At the Boltzmann equation in the hybrid HSE06 level, SrPbHf2O6 in #31 (temperature: 300) shows a mean lattice thermal conductivity at 300 K by the Boltzmann equation in HSE06 of 1.58 W/(m K), a lattice thermal conductivity in its worst direction at 300 K by the Boltzmann equation in HSE06 of 1.42 W/(m K), a ratio of the best direction's lattice thermal conductivity to the worst's at 300 K by the Boltzmann equation in HSE06 of 1.21, a mean width of the phonons, as a share of their frequency, in HSE06 at 300 K of 5.6 % and a share of the lattice thermal conductivity that is tunnelling between modes at 300 K by the Boltzmann equation in HSE06 of 36.95 %.
According to Boltzmann equation in the hybrid HSE06, Be2GeSiN4 in I-4 (temperature: 300, grain: 1000) has a mean lattice thermal conductivity at 300 K by the Boltzmann equation in HSE06 of 100.66 W/(m K), a lattice thermal conductivity in its worst direction at 300 K by the Boltzmann equation in HSE06 of 94.34 W/(m K), a ratio of the best direction's lattice thermal conductivity to the worst's at 300 K by the Boltzmann equation in HSE06 of 1.20, a mean width of the phonons, as a share of their frequency, at 300 K by the Boltzmann equation in HSE06 of 0.18 %, a share of the lattice thermal conductivity that is tunnelling between modes at 300 K by the Boltzmann equation in HSE06 of 0.08 % and a mean lattice thermal conductivity in grains of 1000 nm at 300 K by the Boltzmann equation in HSE06 of 67.99 W/(m K).
At the Boltzmann equation in the hybrid HSE06 level, CuBO2 in #122 (temperature: 300) shows a mean lattice thermal conductivity at 300 K by the Boltzmann equation in HSE06 of 8.22 W/(m K), a lattice thermal conductivity in HSE06 at 300 K in the worst direction of 8.10 W/(m K), a ratio of the best direction's lattice thermal conductivity to the worst's at 300 K by the Boltzmann equation in HSE06 of 1.03, a mean width of the phonons, as a share of their frequency, at 300 K by the Boltzmann equation in HSE06 of 2.96 % and a share of the lattice thermal conductivity that is tunnelling between modes at 300 K by the Boltzmann equation in HSE06 of 6.42 %.
At the Boltzmann equation in the hybrid HSE06 level, Cs3AsTe3 in #160 (temperature: 300) shows a mean lattice thermal conductivity at 300 K by the Boltzmann equation in HSE06 of 0.25 W/(m K), a lattice thermal conductivity in its worst direction at 300 K by the Boltzmann equation in HSE06 of 0.16 W/(m K), a ratio of the best direction's lattice thermal conductivity to the worst's at 300 K by the Boltzmann equation in HSE06 of 2.62, a mean width of the phonons, as a share of their frequency, at 300 K by the Boltzmann equation in HSE06 of 6.61 % and a share of the lattice thermal conductivity that is tunnelling between modes at 300 K by the Boltzmann equation in HSE06 of 22.99 %.
According to Boltzmann equation in the hybrid HSE06, rhombohedral lanthanum aluminium oxide (temperature: 300) has a mean lattice thermal conductivity at 300 K by the Boltzmann equation in HSE06 of 8.88 W/(m K), a lattice thermal conductivity in its worst direction at 300 K by the Boltzmann equation in HSE06 of 8.15 W/(m K), a ratio of the best direction's lattice thermal conductivity to the worst's at 300 K by the Boltzmann equation in HSE06 of 1.27, a mean width of the phonons, as a share of their frequency, at 300 K by the Boltzmann equation in HSE06 of 2.18 % and a share of the lattice thermal conductivity that is tunnelling between modes at 300 K by the Boltzmann equation in HSE06 of 8.08 %. In the lab, LaAlO3 (R-3c) shows a thermal conductivity of 11.5 W/(m K) (295 K, dc heated bar).
At the Boltzmann equation in the hybrid HSE06 level, B1 magnesium monoxide (temperature: 300, grain: 20) shows a mean lattice thermal conductivity at 300 K by the Boltzmann equation in HSE06 of 54.43 W/(m K), a lattice thermal conductivity in its worst direction at 300 K by the Boltzmann equation in HSE06 of 54.43 W/(m K), a ratio of the best direction's lattice thermal conductivity to the worst's at 300 K by the Boltzmann equation in HSE06 of 1.00, a mean width of the phonons, as a share of their frequency, at 300 K by the Boltzmann equation in HSE06 of 0.80 %, a share of the lattice thermal conductivity that is tunnelling between modes at 300 K by the Boltzmann equation in HSE06 of 0.00 % and a mean lattice thermal conductivity in HSE06 at 300 K in grains of 20 nm of 19.2 W/(m K). Measurements on it find a thermal conductivity of 37.7 W/(m K) (cubic, 311 K).
At the Boltzmann equation in the hybrid HSE06 level, yttrium orthoborate in #167 (temperature: 300) shows a mean lattice thermal conductivity at 300 K by the Boltzmann equation in HSE06 of 7.99 W/(m K), a lattice thermal conductivity in HSE06 at 300 K in the worst direction of 7.70 W/(m K), a ratio of the best direction's lattice thermal conductivity to the worst's at 300 K by the Boltzmann equation in HSE06 of 1.05, a mean width of the phonons, as a share of their frequency, at 300 K by the Boltzmann equation in HSE06 of 1.80 % and a share of the lattice thermal conductivity that is tunnelling between modes at 300 K by the Boltzmann equation in HSE06 of 4.00 %.
At the Boltzmann equation in the hybrid HSE06 level, Ba4Lu4HfO12 in P-3 (temperature: 300) shows a mean lattice thermal conductivity at 300 K by the Boltzmann equation in HSE06 of 3.66 W/(m K), a lattice thermal conductivity in its worst direction at 300 K by the Boltzmann equation in HSE06 of 3.47 W/(m K), a ratio of the best direction's lattice thermal conductivity to the worst's at 300 K by the Boltzmann equation in HSE06 of 1.08, a mean width of the phonons, as a share of their frequency, in HSE06 at 300 K of 3.1 % and a share of the lattice thermal conductivity that is tunnelling between modes in HSE06 at 300 K of 13 %.
At the Boltzmann equation in the hybrid HSE06 level, ScGaO3 in C2/m (temperature: 300) shows a mean lattice thermal conductivity at 300 K by the Boltzmann equation in HSE06 of 22.88 W/(m K), a lattice thermal conductivity in HSE06 at 300 K in the worst direction of 15.8 W/(m K), a ratio of the best direction's lattice thermal conductivity to the worst's at 300 K by the Boltzmann equation in HSE06 of 2.13, a mean width of the phonons, as a share of their frequency, at 300 K by the Boltzmann equation in HSE06 of 1.01 % and a share of the lattice thermal conductivity that is tunnelling between modes at 300 K by the Boltzmann equation in HSE06 of 1.34 %.
At the Boltzmann equation in the hybrid HSE06 level, Ba3Tm2Lu2O9 in #146 (temperature: 300) shows a mean lattice thermal conductivity at 300 K by the Boltzmann equation in HSE06 of 1.45 W/(m K), a lattice thermal conductivity in its worst direction at 300 K by the Boltzmann equation in HSE06 of 1.30 W/(m K), a ratio of the best direction's lattice thermal conductivity to the worst's at 300 K by the Boltzmann equation in HSE06 of 1.34, a mean width of the phonons, as a share of their frequency, in HSE06 at 300 K of 6.8 % and a share of the lattice thermal conductivity that is tunnelling between modes in HSE06 at 300 K of 35 %.
At the Boltzmann equation in the hybrid HSE06 level, ZnGa2SnP4 in #121 (temperature: 300) shows a mean lattice thermal conductivity at 300 K by the Boltzmann equation in HSE06 of 50.37 W/(m K), a lattice thermal conductivity in its worst direction at 300 K by the Boltzmann equation in HSE06 of 49.38 W/(m K), a ratio of the best direction's lattice thermal conductivity to the worst's at 300 K by the Boltzmann equation in HSE06 of 1.03, a mean width of the phonons, as a share of their frequency, at 300 K by the Boltzmann equation in HSE06 of 0.40 % and a share of the lattice thermal conductivity that is tunnelling between modes at 300 K by the Boltzmann equation in HSE06 of 0.17 %.
At the Boltzmann equation in the hybrid HSE06 level, zincblende aluminium nitride (temperature: 300) shows a mean lattice thermal conductivity at 300 K by the Boltzmann equation in HSE06 of 313.47 W/(m K), a lattice thermal conductivity in its worst direction at 300 K by the Boltzmann equation in HSE06 of 313.47 W/(m K), a ratio of the best direction's lattice thermal conductivity to the worst's at 300 K by the Boltzmann equation in HSE06 of 1.00, a mean width of the phonons, as a share of their frequency, at 300 K by the Boltzmann equation in HSE06 of 0.20 % and a share of the lattice thermal conductivity that is tunnelling between modes at 300 K by the Boltzmann equation in HSE06 of 1.00 %. Experiment gives AlN (P63mc) a thermal conductivity of 285 W/(m K) (295 K).
At the Boltzmann equation in the hybrid HSE06 level, zircon-type scandium orthovanadate in #141 (temperature: 300) shows a mean lattice thermal conductivity at 300 K by the Boltzmann equation in HSE06 of 3.57 W/(m K), a lattice thermal conductivity in HSE06 at 300 K in the worst direction of 3.50 W/(m K), a ratio of the best direction's lattice thermal conductivity to the worst's at 300 K by the Boltzmann equation in HSE06 of 1.02, a mean width of the phonons, as a share of their frequency, at 300 K by the Boltzmann equation in HSE06 of 4.35 % and a share of the lattice thermal conductivity that is tunnelling between modes at 300 K by the Boltzmann equation in HSE06 of 21.47 %.
According to Boltzmann equation in the hybrid HSE06, NaY2Hf4C2N5 in R-3m (temperature: 300) has a mean lattice thermal conductivity at 300 K by the Boltzmann equation in HSE06 of 14.72 W/(m K), a lattice thermal conductivity in HSE06 at 300 K in the worst direction of 3.38 W/(m K), a ratio of the lattice thermal conductivity in HSE06 at 300 K in the best direction to that in the worst of 6, a mean width of the phonons, as a share of their frequency, in HSE06 at 300 K of 1.0 % and a share of the lattice thermal conductivity that is tunnelling between modes at 300 K by the Boltzmann equation in HSE06 of 1.81 %.
At the Boltzmann equation in the hybrid HSE06 level, LaBiO4 in #15 (temperature: 300) shows a mean lattice thermal conductivity at 300 K by the Boltzmann equation in HSE06 of 2.46 W/(m K), a lattice thermal conductivity in its worst direction at 300 K by the Boltzmann equation in HSE06 of 2.11 W/(m K), a ratio of the best direction's lattice thermal conductivity to the worst's at 300 K by the Boltzmann equation in HSE06 of 1.36, a mean width of the phonons, as a share of their frequency, at 300 K by the Boltzmann equation in HSE06 of 3.93 % and a share of the lattice thermal conductivity that is tunnelling between modes at 300 K by the Boltzmann equation in HSE06 of 14.83 %.
According to Boltzmann equation in the hybrid HSE06, α-cesium monoantimonide (temperature: 300) has a mean lattice thermal conductivity at 300 K by the Boltzmann equation in HSE06 of 0.24 W/(m K), a lattice thermal conductivity in its worst direction at 300 K by the Boltzmann equation in HSE06 of 0.18 W/(m K), a ratio of the best direction's lattice thermal conductivity to the worst's at 300 K by the Boltzmann equation in HSE06 of 2.07, a mean width of the phonons, as a share of their frequency, at 300 K by the Boltzmann equation in HSE06 of 4.80 % and a share of the lattice thermal conductivity that is tunnelling between modes at 300 K by the Boltzmann equation in HSE06 of 28.00 %.
According to Boltzmann equation in the hybrid HSE06, ZnGa2GeN4 in I-42m (temperature: 300) has a mean lattice thermal conductivity at 300 K by the Boltzmann equation in HSE06 of 87.69 W/(m K), a lattice thermal conductivity in HSE06 at 300 K in the worst direction of 87.0 W/(m K), a ratio of the best direction's lattice thermal conductivity to the worst's at 300 K by the Boltzmann equation in HSE06 of 1.04, a mean width of the phonons, as a share of their frequency, at 300 K by the Boltzmann equation in HSE06 of 0.39 % and a share of the lattice thermal conductivity that is tunnelling between modes at 300 K by the Boltzmann equation in HSE06 of 0.21 %.
At the Boltzmann equation in the hybrid HSE06 level, aluminium orthovanadate in #63 (temperature: 300) shows a mean lattice thermal conductivity at 300 K by the Boltzmann equation in HSE06 of 20.71 W/(m K), a lattice thermal conductivity in its worst direction at 300 K by the Boltzmann equation in HSE06 of 17.27 W/(m K), a ratio of the best direction's lattice thermal conductivity to the worst's at 300 K by the Boltzmann equation in HSE06 of 1.42, a mean width of the phonons, as a share of their frequency, at 300 K by the Boltzmann equation in HSE06 of 0.98 % and a share of the lattice thermal conductivity that is tunnelling between modes at 300 K by the Boltzmann equation in HSE06 of 1.86 %.
At the Boltzmann equation in the hybrid HSE06 level, BeCo2O4 in #227 (temperature: 300) shows a mean lattice thermal conductivity at 300 K by the Boltzmann equation in HSE06 of 75.96 W/(m K), a lattice thermal conductivity in its worst direction at 300 K by the Boltzmann equation in HSE06 of 75.96 W/(m K), a ratio of the best direction's lattice thermal conductivity to the worst's at 300 K by the Boltzmann equation in HSE06 of 1.00, a mean width of the phonons, as a share of their frequency, at 300 K by the Boltzmann equation in HSE06 of 0.20 % and a share of the lattice thermal conductivity that is tunnelling between modes at 300 K by the Boltzmann equation in HSE06 of 1.00 %.
According to Boltzmann equation in the hybrid HSE06, nickelic oxide in #12 (temperature: 300) (remark: without scattering by spins) has a mean lattice thermal conductivity at 300 K by the Boltzmann equation in HSE06 of 23.34 W/(m K), a lattice thermal conductivity in its worst direction at 300 K by the Boltzmann equation in HSE06 of 8.00 W/(m K) and a ratio of the best direction's lattice thermal conductivity to the worst's at 300 K by the Boltzmann equation in HSE06 of 5.11.
At the Boltzmann equation in the hybrid HSE06 level, ZnO in F-43m (temperature: 300, grain: 1000) shows a mean lattice thermal conductivity at 300 K by the Boltzmann equation in HSE06 of 59.81 W/(m K), a lattice thermal conductivity in its worst direction at 300 K by the Boltzmann equation in HSE06 of 59.81 W/(m K), a ratio of the best direction's lattice thermal conductivity to the worst's at 300 K by the Boltzmann equation in HSE06 of 1.00, a mean width of the phonons, as a share of their frequency, at 300 K by the Boltzmann equation in HSE06 of 0.82 %, a share of the lattice thermal conductivity that is tunnelling between modes at 300 K by the Boltzmann equation in HSE06 of 0.66 % and a mean lattice thermal conductivity in grains of 1000 nm at 300 K by the Boltzmann equation in HSE06 of 44.76 W/(m K). As measured, ZnO (P63mc) has a thermal conductivity of 54 W/(m K) (300 K, handbook value).
According to Boltzmann equation in the hybrid HSE06, BiMgSbTeO8 in #5 (temperature: 300) has a mean lattice thermal conductivity at 300 K by the Boltzmann equation in HSE06 of 5.71 W/(m K), a lattice thermal conductivity in HSE06 at 300 K in the worst direction of 3.90 W/(m K), a ratio of the lattice thermal conductivity in HSE06 at 300 K in the best direction to that in the worst of 2, a mean width of the phonons, as a share of their frequency, in HSE06 at 300 K of 1.3 % and a share of the lattice thermal conductivity that is tunnelling between modes at 300 K by the Boltzmann equation in HSE06 of 6.69 %.
At the Boltzmann equation in the hybrid HSE06 level, ScWO4 in #12 (temperature: 300) shows a mean lattice thermal conductivity at 300 K by the Boltzmann equation in HSE06 of 14.50 W/(m K), a lattice thermal conductivity in its worst direction at 300 K by the Boltzmann equation in HSE06 of 7.12 W/(m K), a ratio of the best direction's lattice thermal conductivity to the worst's at 300 K by the Boltzmann equation in HSE06 of 3.20, a mean width of the phonons, as a share of their frequency, at 300 K by the Boltzmann equation in HSE06 of 1.54 % and a share of the lattice thermal conductivity that is tunnelling between modes at 300 K by the Boltzmann equation in HSE06 of 3.70 %.
According to Boltzmann equation in the hybrid HSE06, chalcopyrite-type CuPN2 (temperature: 300) has a mean lattice thermal conductivity at 300 K by the Boltzmann equation in HSE06 of 19.41 W/(m K), a lattice thermal conductivity in HSE06 at 300 K in the worst direction of 18.4 W/(m K), a ratio of the best direction's lattice thermal conductivity to the worst's at 300 K by the Boltzmann equation in HSE06 of 1.17, a mean width of the phonons, as a share of their frequency, at 300 K by the Boltzmann equation in HSE06 of 2.20 % and a share of the lattice thermal conductivity that is tunnelling between modes at 300 K by the Boltzmann equation in HSE06 of 1.75 %.
According to Boltzmann equation in the hybrid HSE06, K2NiO2 in #71 (temperature: 300) has a mean lattice thermal conductivity at 300 K by the Boltzmann equation in HSE06 of 7.59 W/(m K), a lattice thermal conductivity in HSE06 at 300 K in the worst direction of 1.99 W/(m K), a ratio of the lattice thermal conductivity in HSE06 at 300 K in the best direction to that in the worst of 8.6, a mean width of the phonons, as a share of their frequency, in HSE06 at 300 K of 3.0 % and a share of the lattice thermal conductivity that is tunnelling between modes at 300 K by the Boltzmann equation in HSE06 of 3.53 %.
At the Boltzmann equation in the hybrid HSE06 level, Be6SiO8 in #111 (temperature: 300) shows a mean lattice thermal conductivity at 300 K by the Boltzmann equation in HSE06 of 103.99 W/(m K), a lattice thermal conductivity in its worst direction at 300 K by the Boltzmann equation in HSE06 of 101.59 W/(m K), a ratio of the best direction's lattice thermal conductivity to the worst's at 300 K by the Boltzmann equation in HSE06 of 1.07, a mean width of the phonons, as a share of their frequency, at 300 K by the Boltzmann equation in HSE06 of 0.25 % and a share of the lattice thermal conductivity that is tunnelling between modes at 300 K by the Boltzmann equation in HSE06 of 0.44 %.
At the Boltzmann equation in the hybrid HSE06 level, 3C-SiC in F-43m (temperature: 300) shows a mean lattice thermal conductivity at 300 K by the Boltzmann equation in HSE06 of 529.98 W/(m K), a lattice thermal conductivity in its worst direction at 300 K by the Boltzmann equation in HSE06 of 529.98 W/(m K), a ratio of the best direction's lattice thermal conductivity to the worst's at 300 K by the Boltzmann equation in HSE06 of 1.00, a mean width of the phonons, as a share of their frequency, at 300 K by the Boltzmann equation in HSE06 of 0.12 % and a share of the lattice thermal conductivity that is tunnelling between modes at 300 K by the Boltzmann equation in HSE06 of 0.62 %. In experiments on it, the thermal conductivity is 340 W/(m K) (290 K, handbook value).
According to Boltzmann equation in the hybrid HSE06, BeSeO4 in I-4 (temperature: 300) has a mean lattice thermal conductivity at 300 K by the Boltzmann equation in HSE06 of 14.56 W/(m K), a lattice thermal conductivity in its worst direction at 300 K by the Boltzmann equation in HSE06 of 11.18 W/(m K), a ratio of the best direction's lattice thermal conductivity to the worst's at 300 K by the Boltzmann equation in HSE06 of 1.45, a mean width of the phonons, as a share of their frequency, at 300 K by the Boltzmann equation in HSE06 of 1.33 % and a share of the lattice thermal conductivity that is tunnelling between modes at 300 K by the Boltzmann equation in HSE06 of 0.97 %.
At the Boltzmann equation in the hybrid HSE06 level, galaxite (manganese(II) aluminate) (temperature: 300, grain: 20) (remark: without scattering by spins) shows a mean lattice thermal conductivity at 300 K by the Boltzmann equation in HSE06 of 19.04 W/(m K), a lattice thermal conductivity in its worst direction at 300 K by the Boltzmann equation in HSE06 of 19.04 W/(m K), a ratio of the best direction's lattice thermal conductivity to the worst's at 300 K by the Boltzmann equation in HSE06 of 1.00 and a mean lattice thermal conductivity in HSE06 at 300 K in grains of 20 nm of 6.5 W/(m K).
At the Boltzmann equation in the hybrid HSE06 level, Sr2Sb2O5 in #11 (temperature: 300) shows a mean lattice thermal conductivity at 300 K by the Boltzmann equation in HSE06 of 2.57 W/(m K), a lattice thermal conductivity in its worst direction at 300 K by the Boltzmann equation in HSE06 of 1.14 W/(m K), a ratio of the best direction's lattice thermal conductivity to the worst's at 300 K by the Boltzmann equation in HSE06 of 3.11, a mean width of the phonons, as a share of their frequency, in HSE06 at 300 K of 3.0 % and a share of the lattice thermal conductivity that is tunnelling between modes at 300 K by the Boltzmann equation in HSE06 of 8.75 %.
At the Boltzmann equation in the hybrid HSE06+D3 level, WSiP3 in #164 (temperature: 300) shows a mean lattice thermal conductivity at 300 K by the Boltzmann equation in HSE06 of 61.63 W/(m K), a mean width of the phonons, as a share of their frequency, at 300 K by the Boltzmann equation in HSE06 of 0.20 % and a share of the lattice thermal conductivity that is tunnelling between modes at 300 K by the Boltzmann equation in HSE06 of 0.00 %.
At the Boltzmann equation in the hybrid HSE06 level, BeSiO3 in #9 (temperature: 300, grain: 20) shows a mean lattice thermal conductivity at 300 K by the Boltzmann equation in HSE06 of 25.69 W/(m K), a lattice thermal conductivity in its worst direction at 300 K by the Boltzmann equation in HSE06 of 20.99 W/(m K), a ratio of the best direction's lattice thermal conductivity to the worst's at 300 K by the Boltzmann equation in HSE06 of 1.56, a mean width of the phonons, as a share of their frequency, at 300 K by the Boltzmann equation in HSE06 of 0.95 %, a share of the lattice thermal conductivity that is tunnelling between modes at 300 K by the Boltzmann equation in HSE06 of 0.99 % and a mean lattice thermal conductivity in HSE06 at 300 K in grains of 20 nm of 7.9 W/(m K).